SevenNet-0 (machine-learned potential) gives GdNiAl (P-62m) a bulk elastic modulus of 92 GPa.
HSE06 gives TiPd2Zn (I4/mmm) a bulk elastic modulus of 168 GPa.
PBEsol predicts that OsFeP2 (Pmc21) has a bulk elastic modulus of 244 GPa.
MACE-MPA-0 (machine-learned potential) predicts that Ca2Au3Al4Si2 (Cmmm) has a bulk elastic modulus of 80 GPa.
PBEsol gives Nb2WSi4Ge2 (C2) a bulk elastic modulus of 190 GPa.
CHGNet 0.3.0 (machine-learned potential) gives B1 sodium hydride a bulk elastic modulus of 33 GPa. Experiment gives it a bulk modulus of 19.4 GPa (powder, high-pressure X-ray diffraction).
MACE-MPA-0 (machine-learned potential) gives Cu4Pd2Co8NiPt (I4/mmm) a bulk elastic modulus of 173 GPa.
PBEsol gives Sr2ScBiO6 (P21/c) a bulk elastic modulus of 137 GPa.
PET-MAD-S 1.6 (machine-learned potential) gives VB3 (R-3m) a bulk elastic modulus of 246 GPa.
PET-OMat-S (machine-learned potential) predicts that Hf2Ru6C (Fm-3m) has a bulk elastic modulus of 244 GPa.
PET-OMat-S (machine-learned potential) predicts that Sr2GaGeN (P21/m) has a bulk elastic modulus of 48 GPa.
r2SCAN gives TaNbO5 (Cm) (remark: doubtful: it relaxed to a cell whose proportions differ from the given one's by over 8%) a bulk elastic modulus of 64 GPa.
r2SCAN predicts that PtCu5 (P4/mmm) has a bulk elastic modulus of 138 GPa.
PBEsol gives EuCo2Si2 (I4/mmm) a bulk elastic modulus of 128 GPa.
HSE06 gives irarsite (IrAsS) (P213) a bulk elastic modulus of 192 GPa.
PBEsol gives SrFeCoSi2 (I-4m2) a bulk elastic modulus of 87 GPa.
MACE-MPA-0 (machine-learned potential) predicts that Zn2GeSi2O8 (C2/m) has a bulk elastic modulus of 154 GPa.
MACE-MPA-0 (machine-learned potential) gives ordered CaMg0.25Zn0.75 (I4/mmm) a bulk elastic modulus of 27 GPa.
PET-OMat-S (machine-learned potential) predicts that HfSiC2 (Pmc21) (remark: doubtful: the cell is unstable against strain in DFT) has a bulk elastic modulus of 171 GPa.
PET-OMAD-S (machine-learned potential) gives Na2CdSiSe2S2 (C2) a bulk elastic modulus of 29 GPa.
MACE-MPA-0 (machine-learned potential) gives LuMn2C2 (Fddd) a bulk elastic modulus of 224 GPa.
PBEsol predicts that Nb6Mo5Ru (Immm) has a bulk elastic modulus of 237 GPa.
MACE-MPA-0+D3(BJ) (machine-learned potential) predicts that ordered PbIn1.5Ga0.5O4 (R-3m) has a bulk elastic modulus of 109 GPa.
EAM (force field) gives Fe3Co2PtNi6 (P3m1) a bulk elastic modulus of 163 GPa.
SevenNet-l3i5+D3(BJ) (machine-learned potential) predicts that ordered BeSn0.5Ge0.5P2 (I-4) has a bulk elastic modulus of 80 GPa.
PBEsol gives Be8SeO7 (P3m1) a bulk elastic modulus of 179 GPa.
PET-OMat-S (machine-learned potential) predicts that Nb8TaAl3Mo4 (Pm-3m) has a bulk elastic modulus of 173 GPa.
PET-MAD-S 1.6 (machine-learned potential) gives ordered Ta2W0.5Mo0.5 (P4/mmm) a bulk elastic modulus of 165 GPa.
PET-MAD-S 1.6 (machine-learned potential) gives ordered Ta4NbMo0.5W0.5 (I4/mmm) a bulk elastic modulus of 143 GPa.
MACE-MPA-0 (machine-learned potential) predicts that Y3BiC6N12 (R3) has a bulk elastic modulus of 84 GPa.
PET-OMAD-S (machine-learned potential) predicts that SrMg5Se5S (Cm) has a bulk elastic modulus of 61 GPa.
r2SCAN gives Mn2Co3PtNi2 (Cmmm) a bulk elastic modulus of 167 GPa.